Simulation summary

M06-SX predicts that monoclinic KNiCl3 (C2/m) (remark: doubtful: the run may have ended in a false, metastable or unconverged electronic or spin state) has a theoretical band gap of 1.26 eV. HSE12 gives a film with its surfaces parallel to the (0001) planes of Pt2Cu (ca. 13 Å thick, outermost platinum exchanged for palladium) a theoretical band gap of 0.00 eV. SCAN gives orthorhombic Ir2PbGe (Pmc2_1) a theoretical band gap of 0.00 eV. PBEsol gives monoclinic Rb2SrSn2Se4 (C2/m) a theoretical band gap of 0.69 eV. PBEsol gives the tetragonal CePdAl3(100) surface (I4mm) (film 10.6 angstroms in thickness) a theoretical band gap of 0.00 eV. Experiment gives bulk CePdAl3 (alloy, I4mm) a band gap of 0 eV (metallic, no gap). HISS gives the (100) surface of Nb2Rh5Pt5 (C2/m) (15.6 Å film) a theoretical band gap of 0.00 eV. PBEsol gives monoclinic GaAlIn3BP6 (Cm) a theoretical band gap of 0.45 eV. r2SCAN gives the tetragonal Ni6SnTeSe(100) surface (I4mm) (film 7.4 angstroms in thickness) a theoretical band gap of 0.00 eV. r2SCAN predicts that pyrite-type MgO2 has a theoretical band gap of 4.58 eV. In the lab, MgO2 (Pa-3) shows an optical gap of 4.41 eV (nanostructure, UV-Vis absorption). PBEsol gives the (110) surface of MgTaRuIr (F-43m) (19.8 Å film) a theoretical band gap of 0.00 eV. PBEsol gives a film with its surfaces parallel to the (100) planes of NbMo2Al8 (slab thickness of about 14 Å, indexed in the ordered cell, Al atoms nearest the surface replaced with Cu) a theoretical band gap of 0.00 eV. HSEsol gives the (100) surface of CaScPt2Al (I-4m2) (12.5 Å film) a theoretical band gap of 0.00 eV. HISS predicts that tetragonal Ti2Bi (I4/mmm) has a theoretical band gap of 0.00 eV. HSE06+D3 gives α-V2O5 (Pmmn) a theoretical band gap of 3.57 eV. When V2O5 (Pmmn) is measured, the optical gap is 2.47 eV (orthorhombic alpha-V2O5, powder, UV-Vis absorption). HSE12 gives the triclinic SrPS4(110) surface (P-1) (film 10.8 angstroms in thickness) a theoretical band gap of 3.77 eV. HSE06 gives the orthorhombic Co2Si(110) surface (film 8.8 angstroms in thickness) a theoretical band gap of 0.00 eV. In experiments on bulk Co2Si (Pnma), the band gap is 0 eV (metallic, no gap). HSE06 predicts that the cubic EuHg(110) surface (Pm-3m) (film 13.4 angstroms in thickness) has a theoretical band gap of 0.00 eV. HISS+SOC gives the hexagonal RbScTe2(11-20) surface (P6_3/mmc) (film 4.3 angstroms in thickness) a theoretical band gap of 2.92 eV. HSE06 predicts that the (100) surface of Nb2Si (I4/mcm) (12.3 Å film) has a theoretical band gap of 0.00 eV. HSE06 gives monoclinic ordered Mg0.5Zn0.5Te (Pm) a theoretical band gap of 2.49 eV. HSE06 predicts that triclinic Nb5Au (P-1) has a theoretical band gap of 0.00 eV. HSE06 gives the (110) surface of LaLu2AlO6 (Pmn21) (9.3 Å film) a theoretical band gap of 3.64 eV. r2SCAN gives orthorhombic AgInTeSe (I2_12_12_1) a theoretical band gap of 0.44 eV. rVV10 gives a sheet of SnGeSSe3 (Cm) (2 layers) (remark: doubtful: the gap is so narrow that the bands may be crossed or inverted) a theoretical band gap of 0.05 eV. r2SCAN+D3(BJ) predicts that a freestanding sheet of monoclinic WMo2ReSe8 (Pm) (layer number N = 1) has a theoretical band gap of 0.00 eV. HSE06 gives the rhombohedral KScS2(11-20) surface (R-3m) (film 9.5 angstroms in thickness) a theoretical band gap of 2.75 eV. HSE06 gives the cubic LaAgZn2(110) surface (Fm-3m) (film 7.2 angstroms in thickness) a theoretical band gap of 0.00 eV. HISS+SOC predicts that the tetragonal ordered Cd0.2Zn0.8Te(100) surface (I-4) (film 14.6 angstroms in thickness) has a theoretical band gap of 2.22 eV. HSE06 gives La5PSb4 (I4/mmm) a theoretical band gap of 0.00 eV. r2SCAN gives monoclinic CdHgZn2Te3Se (Pm) a theoretical band gap of 0.81 eV. LDA gives the orthorhombic In3As2Sb(110) surface (Cmc2_1) (film 4.3 angstroms in thickness) a theoretical band gap of 1.67 eV. B1WC predicts that rhombohedral Na3TaTe4 (R3m) has a theoretical band gap of 1.63 eV.